Calculated properties

| Compound | Space group | Case | Functional | Remark | Result | expt. |
|---|---|---|---|---|---|---|
| orthorhombic Ge2MgO4 | Imma, #74 | - | LDA | - | density 4.937 g/cm³; mean distance to the nearest neighbour 1.915 Å; lattice constant a 5.622 Å; lattice constant b 6.859 Å; lattice constant c 8.148 Å; mean distance from the Ge site to its first shell of neighbours 1.996 Å | - |
| hexagonal BiFe6Ga | P-6m2, #187 | - | SevenNet-0 (machine-learned potential) | - | volume 14 Å³/atom | - |
| orthorhombic As4HfIr3Rh3 | Amm2, #38 | +2% (100) biaxial strain | r2SCAN | - | density of states within about 0.4 eV of the Fermi level 0.483 states/eV per atom | - |
| cubic LiH (lithium hydride) | Fm-3m, #225 | under biaxial strain of +2% in the (001) plane, other dimensions fixed | rev-vdW-DF2 | - | energy relative to the unstrained cell 1.290 meV/atom; mean in-plane stress, positive in tension 1.713 GPa | - |
| NbN | P63mc | - | optB88-vdW | - | volume 13 Å³/atom | NbN (Fm-3m): volume = 10.47 Å³/atom (diffraction) |
| tetragonal CoPd3 | P4/mmm, #123 | - | PBEsol | - | lattice constant a 3.130 Å; lattice constant c 5.651 Å; density 11.35 g/cm³; mean distance to the nearest neighbour 2.602 Å; shortest distance from Pd to its first shell of neighbours 2.577 Å; longest distance from Pd to its first shell of neighbours 3.130 Å | - |
| V2Sn3S8Se2 | P3m1 | +3% biaxial strain in the (0001) plane | PBE+D3(BJ) | - | density of states within about 0.4 eV of the Fermi level 0.457 states/eV per atom; spin polarisation near the Fermi level 75.85 %; largest spin moment on one atom 1.361 μB; energy relative to the unstrained cell 13.62 meV/atom; mean in-plane stress, positive in tension 3.381 GPa | - |
| tetragonal Al2O6SrZr | I-42m, #121 | - | PBE+U | - | calculated smallest direct gap 2.856 eV | - |
| moschelite (mercurous iodide) | I4/mmm, #139 | uniaxial strain ε = +0.75% along [100] | r2SCAN+D3(BJ) | - | lattice constant c 11.77 Å; density 7.573 g/cm³; mean distance to the nearest neighbour 2.696 Å; shortest distance from Hg to its first shell of neighbours 2.626 Å; longest distance from Hg to its first shell of neighbours 2.766 Å; mean transverse strain -0.352 % | unstrained HgI (tetragonal, I4/mmm): a = 4.92, c = 11.61 Å, density = 7.7 g/cm³ (X-ray density) |
| tetragonal Mn3GaN (manganese gallium nitride) | P4/mmm, #123 | -1.5% (001) biaxial strain | PBEsol | not the ground state | lattice constant a 3.689 Å; lattice constant c 3.758 Å; density 8.071 g/cm³; mean distance to the nearest neighbour 2.004 Å; shortest distance from Ga to its first shell of neighbours 2.609 Å; longest distance from Ga to its first shell of neighbours 2.633 Å | - |
| tetragonal AsCl2Fe4P | P4mm, #99 | FM | PBE+D3(BJ) | - | formation energy -0.1 eV/atom | - |
| BiTe3V | - | two-dimensional structure | PBE | - | mean distance to the nearest neighbour 2.887 Å; height between the outermost atoms 6.857 Å; lattice constant a 4.224 Å; mean distance from the V site to its 6 nearest neighbours 2.827 Å | - |
| CaCl2-type calcium bromide | Pnnm, #58 | uniaxial strain ε = -0.5% along [010] | PBEsol | - | lattice constant a 6.525 Å; lattice constant b 6.816 Å; lattice constant c 4.306 Å; density 3.466 g/cm³; mean distance to the nearest neighbour 2.870 Å; shortest distance from Ca to its first shell of neighbours 2.870 Å | CaBr2 (Pnnm): a = 6.584, b = 6.871, c = 4.342 Å (diffraction, on the paper's own axes); unstrained CaBr2 (C35, Pnnm): density = 3.354 g/cm³ |
| B35 iron germanide | - | under +1.2% shear between [0001] and [1-100] | WC | - | net magnetic moment 0.6 μB/atom | unstrained FeGe (cubic B20, P213): saturation moment per atom = 0.5 μB |
| Mg2CdZnO4 | P4/mmm | - | MACE-MPA-0 (machine-learned potential) | without LO-TO splitting | highest zone-center phonon frequency 535 cm-1 | - |
| In2GaAs3 | I-4m2 | -1.5% biaxial strain in the (001) plane | PBEsol | - | strain normal to the (001) plane 1.545 % | - |
| tetragonal AlCuLa2 | P4/mmm, #123 | - | PBEsol | - | density of states within about 0.2 eV of the Fermi level 0.884 states/eV per atom; mean Fermi velocity 3.193 10⁵ m/s | - |
| cubic GdHgMgPt | F-43m, #216 | - | r2SCAN | - | density of states within about 0.2 eV of the Fermi level 0.550 states/eV per atom; spin polarisation near the Fermi level -1.03 %; largest spin moment on one atom 7.086 μB | - |
| orthorhombic HfO8TiZr2 | C222, #21 | - | PBE | - | mean electron effective mass 0.87 m_e | - |
| CrZrN2 | P4/mmm | - | PBE | - | longitudinal speed of sound in a polycrystal 8.044 km/s; transverse speed of sound in a polycrystal 4.747 km/s; elastic Debye temperature 706.3 K | - |
| hexagonal SiO2 (silica) | P6222, #180 | +3% (10-10) biaxial strain | PBEsol | without LO-TO splitting | highest zone-center phonon frequency 1159 cm-1 | unstrained SiO2 (rutile (stishovite), P42/mnm): highest zone-centre phonon = 967 cm⁻¹ (Raman scattering) |
| α-MnTe | P63/mmc | - | PBE | - | net magnetic moment 0.0 μB/atom | - |
| rutile-type rhodium dioxide | - | uniaxial strain ∥ [110]: +2.25%, transverse dimensions constant | r2SCAN | - | density of states within about 0.2 eV of the Fermi level 0.618 states/eV per atom | - |
| orthorhombic ordered Sn0.5625Si0.4375 | Cmm2, #35 | +1.6% (001) biaxial strain | PBEsol | - | lattice constant a 8.676 Å; lattice constant b 8.679 Å; lattice constant c 11.94 Å; density 4.671 g/cm³; mean distance to the nearest neighbour 2.575 Å; shortest distance from Sn to its first shell of neighbours 2.597 Å | - |
| monoclinic Nb3O8V | P2/m, #10 | -1.5% (001) biaxial strain | PBE | - | net magnetic moment 0.2 μB/atom | - |
| tetragonal CoNiSi4 | P4/mmm, #123 | - | LDA | - | volume 12 Å³/atom | - |
| tetragonal CoFe6Pt | P4/mmm, #123 | +2% (001) biaxial strain | PBEsol | - | net magnetic moment 2.3 μB/atom | - |
| tetragonal HgI6K2Sn | P4/mmm, #123 | - | PBE | - | density of states within about 0.2 eV of the Fermi level 0.149 states/eV per atom | - |
| hexagonal GaIn2O6Sc | P-6m2, #187 | - | MACE-MPA-0 (machine-learned potential) | - | lowest optical phonon at the zone centre (negative if imaginary) 75.21 cm⁻¹ | - |
| L10 CuNi | - | - | revPBE | without LO-TO splitting | highest zone-center phonon frequency 262 cm-1 | - |
| BaSrRu2O6 | Amm2 | - | PBE | - | calculated band gap 0.0 eV | - |
| CsBrF6 | R-3 | - | vdW-DF-C09 | - | lowest optical phonon at the zone centre (negative if imaginary) 79.05 cm⁻¹ | - |